Simulation summary

When Ir1 P27 Zr26 in Fm-3m, #225 is calculated with r²SCAN, the shear modulus is 77 GPa and the Young's modulus is 196 GPa.
When SrSnO2 in Pmmn (start: r²SCAN) is calculated with G0W0 from r2SCAN, the least direct gap by G0W0 from r2SCAN is 2.45 eV and the excess of the least direct gap over the band gap by G0W0 from r2SCAN is 0.08 eV.
We ran r²SCAN on a neutral Cu vacancy in AgCuZnSiTe4 in I-4 and found that its change of the net moment by a vacancy is 0.00 μB.
When Ba15 F24 O4 Pb1 in Cm, #8 is calculated with PBE0, the theoretical band gap is 5.9 eV.
We ran r²SCAN on C1 Co2 Mo4 in Fd-3m, #227 (partner: Ag(111), face: (1 1 1)) and found that its work of adhesion to Ag(111) by r2SCAN is 2.69 J/m².
We ran HSE06 on Ba1 O3 Te1 in P2_1/m, #11 and found that its electronic permittivity is 3.45, its lowest optical vibration at Γ is 45 cm⁻¹ and its highest vibration at Γ, with the longitudinal shift is 783 cm⁻¹.
When interstitial H in SrPr4Sn15 in P4/mmm is calculated with r²SCAN (remark: 4f moments left out), the binding energy of one added H atom is -0.64 eV, the volume that one added H atom takes up is 22.1 Å³ and the change of the cell's net moment with one H atom added is 0.00 μB.
We ran r2SCAN+U on F6 K2 Mg1 Ni1 in P4/mmm, #123 and found that its elongation of the equilibrium shape is 1, its flatness of the equilibrium shape is 1.03, its mean surface energy of the equilibrium shape is 0.60 J/m² and its formation energy of a 5 nm particle is -3.061 eV per atom.
When C1 Sc1 in Pnma, #62 is calculated with r²SCAN, the volume is 12 Å³ per atom.
When the (-111) Ca7 Ge1 O32 Zn24 surface in P1, #1 is calculated with r²SCAN (remark: may be polar), the surface energy is 0.9 J/m².
We ran r2SCAN+rVV10 on Ga1 Ge2 La2 in C2/m, #12 and found that its volume is 25 Å³ per atom.
When the (01-12) δ-Ni2Al3 surface (spin-paired calculation) is calculated with r²SCAN, the surface energy is 2.0 J/m².
When Ba7 Ca1 O48 W16 in C2/m, #12 is calculated with r2SCAN+U, the energy of formation is -2.5 eV per atom.
We ran r²SCAN on Ga1 Mg2 N4 Sb1 in Pc, #7 and found that its volume is 13 Å³ per atom.
When Nd1 O4 Rb5 in Pmmn, #59 is calculated with r²SCAN (remark: 4f moments left out), the net moment is 0.0 μB per atom.
We ran r2SCANh on Na15Ba12RhAs16 in Cm and found that its energy of formation is -1.0 eV per atom.
When tausonite (SrTiO3) is calculated with r2SCAN+rVV10, the density is 5.15 g/cm³. Experiment gives SrTiO3 (Pm-3m) a density of 5.13 g/cm³ (specific gravity).
When a B interstitial in monoclinic Co4Al13 in C2/m, #12 is calculated with r²SCAN, the binding energy of one added B atom is -1.55 eV, the volume that one added B atom takes up is 2.1 Å³ and the change of the cell's net moment with one B atom added is 0.00 μB.
When MgCdTe2 in P-4m2 is calculated with r2SCAN+rVV10, the bulk modulus is 40 GPa.
We ran r2SCAN+rVV10 on the (11-20) La10 Sb3 Te3 surface in P-62m, #189 and found that its surface energy is 1.0 J/m².
When La2WO4(TeO3)2 in C2/c is calculated with r2SCAN+rVV10, the energy of formation is -2.5 eV per atom.
When a neutral Se vacancy in TlMo3Se3 in P63/m (Se-rich) is calculated with r²SCAN, the defect formation energy is 3.2 eV.
When O5 V2 in Cmcm, #63 (element: O) is calculated with r2SCAN+U, the energy of a vacancy of O in a face is 1.89 eV.
We ran r2SCAN+rVV10 on Pb1 Sn4 Te5 in I4/mmm, #139 and found that its shear modulus is 31 GPa and its Young's modulus is 75 GPa.
When the (010) Ge1 S5 Sc5 surface in C2/m, #12 is calculated with r²SCAN, the work function is 3.7 eV.
When the (001) stannite Cu2ZnGeSe4 surface in I-42m, #121 is calculated with r²SCAN, the surface energy is 0.4 J/m².
We ran r²SCAN on CuAu-ordered AgInSe2 in P-4m2, #115 and found that its volume is 28 Å³ per atom. As measured, AgInSe2 (I-42d) has a volume of 27.00 Å³/atom (diffraction).
When Mo4 Si3 V1 in I4/mcm, #140 is calculated with r²SCAN, the theoretical band gap is 0.0 eV.
When Li1 Mn1 O8 W2 in C2/c, #15 is calculated with r2SCAN+U, the largest atomic moment is 3.37 μB, the magnetisation is 0.36 T and the lead of parallel spins over the best other order is 2 meV per magnetic atom.
We ran PBEsol on the (11-1) N4 Sc1 Zr5 surface in C2/m, #12 and found that its work function is 3.0 eV.
We ran r²SCAN on the (001) Al2 Y3 Zn3 surface in Cmcm, #63 and found that its adsorption energy of whole CH4 in r2SCAN is -0.23 eV.
When Al2 Mn1 Rh1 in P4/mmm, #123 is calculated with r²SCAN, the shear modulus is 95 GPa and the Young's modulus is 229 GPa.